First-principles data

tetragonal CdP2 | r2SCAN0 | theoretical band gap E_g: 2.9 eV; vs measured: band gap 2.02 eV (single crystal, 293 K)
FeB-type LaSi | r2SCANh | magnetic moment: 0.2 μ_B/atom